Computed values

3C-Ag / GFN1-xTB (tight binding) / longitudinal sound speed in the polycrystalline material 3.863 km/s / transverse acoustic velocity vT in polycrystalline form 1.493 km/s / elastic Debye temperature θD 189.2 K; vs measured: longitudinal speed of sound = 3.65 km/s (polycrystal, 295 K), transverse speed of sound = 1690 m/s (fcc), Debye temperature = 215 K (representative value)
CdCs₂F₆Mo in Fm3̄m, cubic / r2SCAN meta-GGA (remark: doubtful) / longitudinal sound speed in the polycrystalline material 3.545 km/s / transverse acoustic velocity vT in polycrystalline form 1.761 km/s / elastic Debye temperature θD 219.7 K
Al₂NiRu in Fm3̄m, cubic / PET-MAD-S 1.6 (machine-learned potential) / longitudinal sound speed in the polycrystalline material 6.837 km/s / transverse acoustic velocity vT in polycrystalline form 3.941 km/s / elastic Debye temperature θD 561.9 K
CsCl-type IrGa in Pm-3m / PW91 (remark: doubtful: differences from other cells or methods may come from unequal k-meshes, smearings or other settings) / longitudinal sound speed in the polycrystalline material 4.518 km/s / transverse acoustic velocity vT in polycrystalline form 2.046 km/s / elastic Debye temperature θD 281.8 K
MoSTe in F4̄3m, cubic / CHGNet 0.3.0 (machine-learned potential) / longitudinal sound speed in the polycrystalline material 2.041 km/s / transverse acoustic velocity vT in polycrystalline form 0.712 km/s / elastic Debye temperature θD 85.47 K
CaCl₃Tl in Pm3̄m, cubic / MACE-MPA-0 (machine-learned potential) / longitudinal sound speed in the polycrystalline material 3.228 km/s / transverse acoustic velocity vT in polycrystalline form 1.719 km/s / elastic Debye temperature θD 180.8 K
Al₂NbNi in Fm3̄m, cubic / MACE-MPA-0 (machine-learned potential) / longitudinal sound speed in the polycrystalline material 5.704 km/s / transverse acoustic velocity vT in polycrystalline form 2.501 km/s / elastic Debye temperature θD 348.1 K
fcc Ir in Fm-3m / MEAM (force field) / longitudinal sound speed in the polycrystalline material 5.458 km/s / transverse acoustic velocity vT in polycrystalline form 3.159 km/s / elastic Debye temperature θD 431.5 K; vs measured: longitudinal speed of sound = 5.38 km/s (298 K), transverse speed of sound = 3050 m/s, or 3.05 km/s (fcc), Debye temperature = 420 K (cubic)
O₆Pb₂RuTi in Fm3̄m, cubic / SevenNet-0 (machine-learned potential) / longitudinal sound speed in the polycrystalline material 5.090 km/s / transverse acoustic velocity vT in polycrystalline form 2.141 km/s / elastic Debye temperature θD 309.8 K
B2 HfOs / MACE-MPA-0 (machine-learned potential) / longitudinal sound speed in the polycrystalline material 4.685 km/s / transverse acoustic velocity vT in polycrystalline form 2.552 km/s / elastic Debye temperature θD 328.1 K
ZrAs in Fm-3m / WC / longitudinal sound speed in the polycrystalline material 5.677 km/s / transverse acoustic velocity vT in polycrystalline form 3.127 km/s / elastic Debye temperature θD 382.9 K
CdSe₄V₂ in Fd3̄m, cubic / MACE-MPA-0 (machine-learned potential) / longitudinal sound speed in the polycrystalline material 4.182 km/s / transverse acoustic velocity vT in polycrystalline form 1.909 km/s / elastic Debye temperature θD 223.2 K
half-Heusler GeHfPt / PET-OMat-S (machine-learned potential) / longitudinal sound speed in the polycrystalline material 4.233 km/s / transverse acoustic velocity vT in polycrystalline form 2.134 km/s / elastic Debye temperature θD 264.1 K
CN₃Zr₄ in Pm3̄m, cubic, at 7.5 GPa / PET-OMat-S (machine-learned potential) / longitudinal sound speed in the polycrystalline material 8.120 km/s / transverse acoustic velocity vT in polycrystalline form 4.679 km/s / elastic Debye temperature θD 675.9 K
Pt₇Sb in Fm3̄m, cubic / PET-OMat-S (machine-learned potential) / longitudinal sound speed in the polycrystalline material 3.592 km/s / transverse acoustic velocity vT in polycrystalline form 1.288 km/s / elastic Debye temperature θD 172.1 K
GaSb in F4̄3m, cubic, on the lattice of InSb / PBEsol+D3(BJ) / longitudinal sound speed in the polycrystalline material 3.349 km/s / transverse acoustic velocity vT in polycrystalline form 2.279 km/s / elastic Debye temperature θD 228.3 K; vs measured: unstrained GaSb (zincblende, F-43m): Debye temperature = 266 K (300 K)
rock-salt SSn / SevenNet-l3i5 (machine-learned potential) / longitudinal sound speed in the polycrystalline material 4.175 km/s / transverse acoustic velocity vT in polycrystalline form 2.094 km/s / elastic Debye temperature θD 239.2 K; vs measured: SSn (Pnma): longitudinal speed of sound = 3715 m/s, or 3.715 km/s (ultrasonic pulse echo), transverse speed of sound = 1701 m/s, or 1.701 km/s (ultrasonic pulse echo), Debye temperature = 198 K (from elastic constants, ultrasonic pulse echo)
Ac in Fm-3m / CHGNet 0.3.0 (machine-learned potential) / longitudinal sound speed in the polycrystalline material 1.909 km/s / transverse acoustic velocity vT in polycrystalline form 0.718 km/s / elastic Debye temperature θD 67.96 K
AlLiPtSn in F4̄3m, cubic / PET-MAD-S 1.6 (machine-learned potential) / longitudinal sound speed in the polycrystalline material 3.582 km/s / transverse acoustic velocity vT in polycrystalline form 1.158 km/s / elastic Debye temperature θD 155.4 K
Cs2CdPbBr6 in Fm-3m / PET-MAD-S 1.6 (machine-learned potential) / longitudinal sound speed in the polycrystalline material 2.837 km/s / transverse acoustic velocity vT in polycrystalline form 1.487 km/s / elastic Debye temperature θD 147.7 K
Fe in Fm3̄m, cubic / MACE-MPA-0 (machine-learned potential) / longitudinal sound speed in the polycrystalline material 4.272 km/s / transverse acoustic velocity vT in polycrystalline form 2.898 km/s / elastic Debye temperature θD 432.5 K; vs measured: Fe (Im-3m): longitudinal speed of sound = 5.9 km/s (isotropic material), transverse speed of sound = 3.2 km/s (isotropic average), Debye temperature = 453 K (calorimetric, fitted to heat capacity curve)
Br₃Cu₆N in Fm3̄m, cubic / PET-OMat-S (machine-learned potential) / longitudinal sound speed in the polycrystalline material 3.212 km/s / transverse acoustic velocity vT in polycrystalline form 0.974 km/s / elastic Debye temperature θD 127.3 K
Ca₃PbS in Pm3̄m, cubic, at 1 GPa / RPBE+D3 (remark: doubtful: differences from other cells or methods may come from unequal k-meshes, smearings or other settings) / longitudinal sound speed in the polycrystalline material 4.372 km/s / transverse acoustic velocity vT in polycrystalline form 2.646 km/s / elastic Debye temperature θD 279.5 K
AsGa₅NP₃ in Imm2, orthorhombic / r2SCAN meta-GGA / longitudinal sound speed in the polycrystalline material 6.097 km/s / transverse acoustic velocity vT in polycrystalline form 3.558 km/s / elastic Debye temperature θD 443.2 K
CuMgSn in F4̄3m, cubic / PET-OMAD-S (machine-learned potential) / longitudinal sound speed in the polycrystalline material 4.438 km/s / transverse acoustic velocity vT in polycrystalline form 2.489 km/s / elastic Debye temperature θD 307.0 K
AlFe₂Si in Fm3̄m, cubic / PET-OMat-S (machine-learned potential) / longitudinal sound speed in the polycrystalline material 7.535 km/s / transverse acoustic velocity vT in polycrystalline form 4.246 km/s / elastic Debye temperature θD 632.4 K
ordered Si₀.₅Ge₀.₅ in P6₃/mmc, hexagonal / DFT-LDA / longitudinal sound speed in the polycrystalline material 5.133 km/s / transverse acoustic velocity vT in polycrystalline form 2.586 km/s / elastic Debye temperature θD 334.2 K
Mg₄O₈SiSn in F4̄3m, cubic / rigid-ion Morse (force field) / longitudinal sound speed in the polycrystalline material 7.428 km/s / transverse acoustic velocity vT in polycrystalline form 3.748 km/s / elastic Debye temperature θD 566.5 K
CdO₃Pb in Pm3̄m, cubic / MACE-MPA-0 (machine-learned potential) / longitudinal sound speed in the polycrystalline material 4.081 km/s / transverse acoustic velocity vT in polycrystalline form 1.926 km/s / elastic Debye temperature θD 263.1 K
gamma′-Fe₃NPd / MACE-MPA-0 (machine-learned potential) / longitudinal sound speed in the polycrystalline material 5.295 km/s / transverse acoustic velocity vT in polycrystalline form 2.888 km/s / elastic Debye temperature θD 427.5 K
CdF₃Li in Pm3̄m, cubic / PET-MAD-S 1.6 (machine-learned potential) / longitudinal sound speed in the polycrystalline material 5.251 km/s / transverse acoustic velocity vT in polycrystalline form 2.889 km/s / elastic Debye temperature θD 446.9 K
vacancy-ordered double perovskite Br₆PtRb₂, on the lattice of Rb2SeBr6 / MACE-MPA-0 (machine-learned potential) / longitudinal sound speed in the polycrystalline material 2.138 km/s / transverse acoustic velocity vT in polycrystalline form 1.198 km/s / elastic Debye temperature θD 120.3 K